Measurements on Sb2Se3 (Pnma) find a volume of 27.09 Å³/atom (diffraction). According to PET-OMAD-S+D3(BJ) (machine-learned potential), Sb₂Se₃ (antimony(III) selenide) (C2/m) has a cell volume per atom of 24.3 A^3/atom.

According to PET-OMat-S+D3(BJ) (machine-learned potential), CaTiO₃ (calcium titanium oxide) (Pm-3m) (in the SrTiO₃ lattice) (remark: without LO-TO splitting) has a maximum zone-center phonon frequency (no LO-TO splitting) of 533 cm-1.